Simulation summary

Within HSE06, wolframite-type InVO4 (space group P2/c) (+1.5% biaxial strain in the (100) plane) is found to have a calculated band gap of 2.94 eV. Hf3ZrAl2 (space group P-3m1) was studied in PBEsol, where its basal-plane ρλ equals 13.14 10⁻¹⁶ Ω m², its ρ$_{0λ}$ along c equals 10.05 10⁻¹⁶ Ω m², its Poisson's ratio ν$_{H}$ in the Hill approximation equals 0.275, its aggregate compressional wave velocity V$_{P}$ equals 4.529 km s⁻¹, its transverse acoustic velocity v$_{T}$ in polycrystalline form equals 2.522 km s⁻¹ and its Debye temperature from elastic constants equals 310.8 K. Bi1 Cs2 P1 Sr2 (space group P4mm, tetragonal) was studied in SevenNet-l3i5 (machine-learned potential), where its C44 equals 0.77 GPa, its Poisson's ratio ν$_{H}$ in the Hill approximation equals 0.411, its aggregate compressional wave velocity V$_{P}$ equals 2.309 km s⁻¹, its transverse acoustic velocity v$_{T}$ in polycrystalline form equals 0.897 km s⁻¹ and its Debye temperature from elastic constants equals 84.43 K. Ag2 Cu1 Sc1 (space group P4mm, tetragonal) was studied in PBEsol, where its C13 equals 95.83 GPa, its C33 equals 138.4 GPa, its C44 equals 56.21 GPa, its Drude ħω_p (rms average over x, y and z) equals 5.056 eV, its in-plane Drude plasma frequency equals 4.666 eV and its intraband plasma energy for polarisation parallel to the c axis equals 5.759 eV. Within r2SCAN+D3(BJ), Hf2 Se3 Te3 Ti1 (space group P3m1, trigonal) (remark: without LO-TO splitting) is found to have a top zone-centre optical mode of 271 cm⁻¹. Li1 Na3 O4 Sr2 (space group Cm, monoclinic) (biaxially strained by +2% in the (100) plane, cell otherwise fixed) was studied in RS-DDH, where its calculated band gap equals 5.46 eV. As1 O3 Y1 (space group R3m, rhombohedral) was studied in MACE-MPA-0 (machine-learned potential), where its ΔH$_{f}$ equals -2.55 eV atom⁻¹. Within LDA, omega-niobium metal (space group P6/mmm, hexagonal) is found to have an atomic volume of 17.6 Å³/atom. Experiment gives Nb (Im-3m) a volume of 18.07 Å³/atom (diffraction). Within PBEsol, Au3 Fe1 (space group Pmmn, orthorhombic) is found to have an aggregate compressional wave velocity V$_{P}$ of 3.647 km s⁻¹, a transverse acoustic velocity v$_{T}$ in polycrystalline form of 1.517 km s⁻¹ and a Debye temperature from elastic constants of 203.3 K. Within PET-MAD-S 1.6 (machine-learned potential), Hf2 Ru3 Zr1 (space group P4/mmm, tetragonal) is found to have a C44 of 55.39 GPa, a Poisson's ratio ν$_{H}$ in the Hill approximation of 0.273, an aggregate compressional wave velocity V$_{P}$ of 4.439 km s⁻¹, a transverse acoustic velocity v$_{T}$ in polycrystalline form of 2.481 km s⁻¹ and a Debye temperature from elastic constants of 318.8 K. Within BEEF-vdW, MoZrSnSe6 (space group R3) (remark: doubtful: the gap is so narrow that the bands may be inverted) is found to have an effective mass of electrons of 1.12 m_0. Within TM, K4 Pb1 Se2 Sn1 Te2 (space group Pm, monoclinic) is found to have an effective mass of electrons of 0.36 m_0.